Fe1 Li2 O10 V3 in Pm; PBE+U; ΔH_f -2.19 eV atom⁻¹
Al1 Pt1 W6 in Pm-3; PBE (remark: doubtful: it includes the strain energy of another functional's geometry); ΔH_f -0.05 eV atom⁻¹
Hf3 N8 Pb3 in Imm2; PET-OMAD-S (machine-learned potential); ΔH_f -0.36 eV atom⁻¹
Ce3TiO8 in P4/mmm; PBE; ΔH_f -3.19 eV atom⁻¹
Al2 N3 Sc1 in P3m1; PET-OMAD-S (machine-learned potential); ΔH_f -1.48 eV atom⁻¹
Ge2 Pt1 Zn1 in P-3m1; PBE; ΔH_f -0.20 eV atom⁻¹
B2 NiMn in Pm-3m; PBE; ΔH_f -0.05 eV atom⁻¹
O8 Ru3 W1 in P2/m; r2SCAN; ΔH_f -1.47 eV atom⁻¹
C1 Ta1 V1 in P3m1; optB88-vdW (remark: doubtful: it includes the strain energy of another functional's geometry); ΔH_f -0.57 eV atom⁻¹
Al1 In1 Sb2 in P3m1; PBEsol; ΔH_f -0.07 eV atom⁻¹
Hf1 O2 in Pca21; PBE+D3(BJ); ΔH_f -3.51 eV atom⁻¹; vs lab value: Hf1 O2 (phase not stated): formation enthalpy = -271.5 kcal/mol, or -3.924 eV/atom (298 K)
Cu1 H2 In1 O2 in P-4m2; PBE; ΔH_f -0.53 eV atom⁻¹
Ru2MoNi in P2/m; PET-OMat-S (machine-learned potential); ΔH_f 0.21 eV atom⁻¹
Lu1 O4 Ta1 in P-4m2; MACE-MPA-0+D3(BJ) (machine-learned potential); ΔH_f -3.37 eV atom⁻¹
CrP2O7 in P21; PBE+U; ΔH_f -2.46 eV atom⁻¹
Cu1 S2 Sn1 in P4mm; rev-vdW-DF2; ΔH_f -0.28 eV atom⁻¹
Al1 Au1 Ga1 in F-43m; PBEsol; ΔH_f -0.35 eV atom⁻¹
LiMgGa2 in P2/m; r2SCAN; ΔH_f -0.24 eV atom⁻¹
Ba6Y2Cr4O15 in C2; PBE+U; ΔH_f -2.90 eV atom⁻¹
HfMoN2 in P-6m2; PBE; ΔH_f -0.91 eV atom⁻¹
Mo1 N2 Zr1 in P-3m1; SevenNet-l3i5 (machine-learned potential); ΔH_f -0.81 eV atom⁻¹
SnSiSe4 in P-3m1; PBE (remark: doubtful); ΔH_f 0.29 eV atom⁻¹
SiO2 in P6222; r2SCAN; ΔH_f -3.05 eV atom⁻¹; vs lab value: SiO2 (P3121): formation enthalpy = -910.9 kJ/mol, or -3.147 eV/atom (298 K, Kubaschewski thermochemical tables)
LiBiTi2O6 in P4/mmm; PBEsol (remark: doubtful: it includes the strain energy of another functional's geometry); ΔH_f -2.54 eV atom⁻¹